Simulation summary

zircon LuVO4, substitutional Te on the vanadium site (Te_V), 1 of 8 replaced by DFT (r2SCAN) → substitution energy 7.68 eV
BiAs2S4 (No. 1), substitutional Te on the Bi site (Te_Bi) (site 1 of 2), 1 of 4 replaced by hybrid DFT (HSE06) (remark: doubtful: it includes the strain energy of another functional's geometry) → substitution energy 1.63 eV
Ca3SiO (No. 74), substitutional Bi on the Si site (Bi_Si), 1 of 8 replaced by hybrid DFT (HSE06) → calculated widest gap near the Fermi level 0.537 eV, calculated gap between filled and empty levels 0.000 eV; vs experiment: undoped Ca3SiO (Imma): band gap = 0.87 eV (powder, diffuse reflectance)
intermetallic BaLa3 (No. 123), (110) facet, 13.1 Å slab by DFT (PBEsol) → calculated band gap 0.00 eV
intermetallic Sc3Cu7Zn2 (No. 166), substitutional Ag on the Cu site (Ag_Cu) (7-fold site), doped with 14.3% silver by DFT (PBEsol) → density of states within about 0.4 eV of the Fermi level 0.693 states/eV per atom
La4B2N5 (C2/m) by DFT (PBEsol) → mean distance from N to its nearest neighbour 1.705 Å
MoWCoNi4Cu (No. 107) by PET-OMat-S (machine-learned potential) → volume 12.1 Å³/atom
V4N2PAs (No. 187) by vdW-DF3-opt1 → density of states within about 0.2 eV of the Fermi level 0.690 states/eV per atom
Hf2Ru6C (hafnium ruthenium carbide) (No. 225), (111) facet, 9.1 Å slab by DFT (r2SCAN) → mean distance to the nearest neighbour 2.183 Å, distance between the film's outermost nuclei 6.796 Å, shortest distance between two atoms 2.003 Å
Ni4AuS8 (nickel gold sulfide) (No. 216), substitutional In on the Au site (In_Au), 1 of 4 replaced by DFT (PBEsol) → substitution energy -0.43 eV
La3PtCu (C2/m) by PET-MAD-S 1.6 (machine-learned potential) → formation energy -0.57 eV/atom
FePb2C6N6 (P-3), sheet, 2 layers by rVV10 → electron affinity 1.26 eV
scheelite-type CaMoO4 (No. 88), (001) facet, 11.3 Å slab by LAK (remark: doubtful: it includes the strain energy of another functional's geometry) → surface energy 0.63 J/m2
TlTaSe3 (thallium tantalum selenide) (No. 62), (010) facet, 7.2 Å slab by PET-MAD-S 1.6 (machine-learned potential) → surface energy 0.22 J/m2
intermetallic Hf3Cu2Al7 (No. 12), substitutional Mn on the Cu site (Mn_Cu), 1 of 6 replaced by DFT (PBEsol) → density of states within about 0.4 eV of the Fermi level 0.358 states/eV per atom
Y2ZnSb4 (yttrium zinc antimonide) (No. 115), neutral Sb-site vacancy (V_Sb) (site 2 of 3), calculated in a cell of 28 atoms by HISS → density of states within about 0.4 eV of the Fermi level 0.262 states/eV per atom
Cd3ZnSSe3 (No. 38) by DFT (r2SCAN) → volume 26.2 Å³/atom
CoNi2Pt2 (C2) by SOGGA → calculated band gap 0.00 eV
intermetallic YCo2Ga2 (No. 129), (100) facet, 4.0 Å slab by DFT (r2SCAN) → work function 3.60 eV
BaV2F6 (barium vanadium fluoride) (No. 162), (11-20) facet, 11.0 Å slab by hybrid DFT (HSE06) (remark: not the ground state) → electron affinity 1.76 eV
Na3InCl6 (sodium indium chloride) (No. 148), substitutional Te on the Cl site (Te_Cl), 1 of 18 replaced by DFT (r2SCAN) → substitution energy 3.16 eV
intermetallic Ca2Ag6Zn (No. 164), (10-10) facet, 10.1 Å slab by r2SCAN+D3(BJ)-ATM (remark: doubtful) → density of states within about 0.2 eV of the Fermi level 0.391 states/eV per atom
MoAs2 (molybdenum arsenide) (No. 36) by PET-OMat-S (machine-learned potential) → formation energy -0.19 eV/atom
Pb3Sn3S4Se2 (No. 2), neutral S antisite on the Pb site (S_Pb) (site 2 of 2), calculated in a cell of 36 atoms by GW (G0W0 from r2SCAN) → calculated widest gap near the Fermi level 0.620 eV, calculated gap between filled and empty levels 0.620 eV
Ba3AsPS8 (No. 156) by DFT (r2SCAN) → hole mass (harmonic mean over directions) 0.819 m_e, median energy of the optical transitions 6.707 eV
PbTe (lead telluride) (No. 63), substitutional Cl on the Te site (Cl_Te), 1 of 16 replaced by DFT (PBEsol) → calculated gap between filled and empty levels 0.000 eV
spinel MgV2O4 (Fd-3m), Ru substituting for Mg, 1 in 4 by DFT (r2SCAN) (remark: not the ground state; doubtful: the cells may differ in a second way, such as a distortion that only some of them made, so their differences needn't come from the stated change) → substitution energy 6.80 eV
Pd2AgSn2 (P-3m1), (10-10) surface, 11.8 Å film by DFT (r2SCAN) → calculated band gap 0.00 eV
Ag2Cu3Al8 (Cmmm), In substituting for Ag, 1 in 4 by SCAN+rVV10 (remark: doubtful: it includes the strain energy of another functional's geometry) → substitution energy 1.50 eV
intermetallic CaCu3AuAl8 (No. 12) by MACE-MPA-0 (machine-learned potential) → bulk modulus 101 GPa
intermetallic Y4AuAl3 (No. 123), neutral Y self-interstitial (Y_i), 32-atom simulation cell, with respect to the elemental phases by PET-MAD-S 1.6 (machine-learned potential) → formation energy 3.16 eV
LaAuO (lanthanum gold oxide) (No. 129), (101) facet, 3.5 Å slab by r2SCAN+D3(BJ)-ATM → surface energy 0.85 J/m2